formula, space group, system, observed, method, remark, result
Fe4AlSi3, P4/mmm, -0.8% biaxial strain in the (100) plane, -, GGA-PBEsol, -, reflectance (589 nm) 53.12 %; 589 nm refractive index 3.201; extinction coefficient k at 589 nm 3.109; 193 nm refractive index 3.155; extinction coefficient k at 193 nm 1.896
lutetium oxide Lu2O3, "Cmcm, no. 63", under biaxial strain of -3% in the (010) plane, "unstrained Lu2O3 (Ia-3): refractive index 1.9349 (single crystal, at 589.3 nm, small-prism refractometry)", HSE06+BSE, -, reflectance (589 nm) 12.98 %; 589 nm refractive index 2.127
V5Ir, Cmmm, at 4 GPa, -, r2SCAN meta-GGA, -, reflectance (589 nm) 62.43 %; 589 nm refractive index 3.466; extinction coefficient k at 589 nm 4.118; 193 nm refractive index 1.052; extinction coefficient k at 193 nm 2.600
KMgIrCl6, P312, -, -, HSE06 hybrid DFT, -, reflectance (589 nm) 8.823 %; 589 nm refractive index 1.845; extinction coefficient k at 589 nm 0.000; 193 nm refractive index 2.413; extinction coefficient k at 193 nm 0.988
magnesium zinc cadmium oxide Mg4ZnCdO6, "C2, no. 5", -, -, HSE06+BSE, -, reflectance (589 nm) 10.65 %; 589 nm refractive index 1.969
T′-phase La2CuO4, -, under +3.6% shear between [001] and [110], -, r2SCAN meta-GGA, -, reflectance (589 nm) 7.599 %; 589 nm refractive index 1.714; extinction coefficient k at 589 nm 0.232; 193 nm refractive index 2.392; extinction coefficient k at 193 nm 1.001
Ti3Nb3Pb2 intermetallic, "R32, no. 155", -, -, revTPSS, doubtful, reflectance (589 nm) 56.05 %; 589 nm refractive index 3.253; extinction coefficient k at 589 nm 3.394; 193 nm refractive index 1.767; extinction coefficient k at 193 nm 2.417
zinc aluminum oxide ZnAl2O4, "I41/amd, no. 141", same cell size and shape as ZnV2O4, "unstrained ZnAl2O4 (spinel, Fd-3m): refractive index 1.805 (at 589 nm, artificial)", HSE06+BSE, -, reflectance (589 nm) 8.862 %; 589 nm refractive index 1.848